First-principles data

- MoNb3S4Se4 (P3m1): PBE+D3(BJ) mass density 5.777 g/cm3, ⟨dNN⟩ 2.503 angstrom, unit-cell parameter a 3.321 angstrom, length of lattice vector c 24.64 angstrom, mean distance d_avg of the 6 nearest atoms from the Mo site 2.487 angstrom
- GdVO4 (I4_1/amd), +2% (001) biaxial strain: PBE unit-cell parameter a 7.426 angstrom, length of lattice vector c 6.313 angstrom, mass density 5.194 g/cm3, ⟨dNN⟩ 1.844 angstrom, shortest O nearest-neighbour distance 1.728 angstrom, maximum first-shell bond length around oxygen 1.728 angstrom; vs experiment: unstrained GdVO4 (I41/amd): density = 5.47 g/cm³ (single crystal); unstrained GdVO4 (zircon, I41/amd): a = 7.218, c = 6.356 Å (X-ray powder diffraction)
- Y2TaNbO8 (P2), at 12 GPa: r2SCAN V/N 11 Å³/atom
- NaInClI (R3m), 2 GPa: PET-OMat-S (machine-learned potential) V/N 30 Å³/atom
- rock-salt NbC: CHGNet 0.3.0 (machine-learned potential) V/N 11 Å³/atom; vs experiment: volume = 11.16 Å³/atom (diffraction)
- MnFe (P4/mmm): PET-OMat-S (machine-learned potential) (remark: without LO-TO splitting) highest-frequency Γ mode without LO–TO splitting 271 cm⁻¹
- TaVS2 (R-3m): LDA ΔEf -0.7 eV per atom
- Au (Fm-3m): PBEsol+D3(BJ) V/N 17 Å³/atom; vs experiment: volume = 16.88 Å³/atom (293 K, diffraction)
- CdSiSe2 (P-6m2), -3% uniaxial strain along [0001]: rev-vdW-DF2 DOS within ~0.2 eV of EF 0.260 states/eV per atom, energy difference ΔE with respect to the unstrained lattice 4.618 meV atom⁻¹, σ_uniaxial (tensile > 0) -1.703 GPa
- HfTi3N4 (Cmmm), +3% (100) biaxial strain: PBEsol V/N 10 Å³/atom
- PdNiGeSi (Pm), uniaxial strain ε = +1.6% along [100]: PBEsol DOS within ~0.2 eV of EF 0.304 states/eV per atom
- Janus SnSSe (P3m1), uniaxial strain ε = +1.2% along [11-20]: PBE+D3 (remark: doubtful) direction-averaged hole mass mh (harmonic mean) 1.066 m_0
- Li2Fe3TeO8 (P6_3mc), under biaxial strain of +4.5% in the (0001) plane, other dimensions fixed: MACE-MPA-0 (machine-learned potential) energy difference ΔE with respect to the unstrained lattice 35.08 meV atom⁻¹, average in-plane stress (tensile positive) 10.40 GPa
- MnBi (P6_3/mmc): PBE V/N 24 Å³/atom
- Mg2Zn3O5 (R3m), at 6 GPa: mBJ direction-averaged hole mass mh (harmonic mean) 1.380 m_0
- Fe2Co3Ga (P4/mmm): PBE net magnetization 1.6 μ_B/atom
- PbGe (F-43m): PET-OMAD-S (machine-learned potential) (remark: without LO-TO splitting) highest-frequency Γ mode without LO–TO splitting 180 cm⁻¹
- TaTe2, atomically thin sheet, +1.5% in-plane biaxial strain: PBE DOS within ~0.2 eV of EF 0.924 states/eV per atom, energy difference ΔE with respect to the unstrained lattice 5.376 meV atom⁻¹, mean normal membrane stress (tension positive) 1.433 N/m
- face-centered cubic Mo: SevenNet-l3i5 (machine-learned potential) V/N 16 Å³/atom; vs experiment: Mo (Im-3m): volume = 15.58 Å³/atom (diffraction)
- Ir3RhAl4 (Im-3m): PET-OMat-S (machine-learned potential) ΔEf -1.0 eV per atom
- BiYO2Te (I4mm): LDA mass density 8.148 g/cm3, ⟨dNN⟩ 2.461 angstrom, unit-cell parameter a 3.888 angstrom, length of lattice vector c 12.34 angstrom, mean distance d_avg of the 4 nearest atoms from the Y site 2.231 angstrom
- Pb3Si5 (Amm2): PET-OMAD-S (machine-learned potential) V/N 27 Å³/atom
- WHfO4 (Cmmm): PBEsol DOS within ~0.2 eV of EF 0.734 states/eV per atom
- YGa3 (Pm-3m): optB88-vdW calculated band gap 0.0 eV
- Hf3Zr2Se10 (P-3m1), +1% biaxial strain in the (0001) plane: r2SCAN+rVV10 calculated min. direct gap 1.295 eV
- HfCo2PdSi4 (Pm): PBE V/N 14 Å³/atom
- In4As3N (P-43m), fixed In4P3N cell: rVV10 calculated band gap 0.0 eV
- WMoS6 (Amm2): RPBE (remark: doubtful: it includes the strain energy of another functional's geometry) ΔEf -0.1 eV per atom
- ScCo3C (Pm-3m): MACE-MPA-0 (machine-learned potential) longitudinal wave velocity of the polycrystalline aggregate 6.219 km/s, transverse elastic wave velocity in the polycrystal 3.270 km/s, Debye characteristic temperature from elastic data 491.1 K
- normal spinel Mg2SnO4, 10 GPa: PBEsol low-frequency dielectric constant 9; vs experiment: Mg2SnO4 (alloy, Fd-3m) at ambient pressure: static permittivity = 7.6 (microwave cavity)
- ZrTiN2I2 (Pmm2): PBE+D3(BJ) V/N 22 Å³/atom
- Sn3GeO8 (P2): PBEsol ΔEf -1.7 eV per atom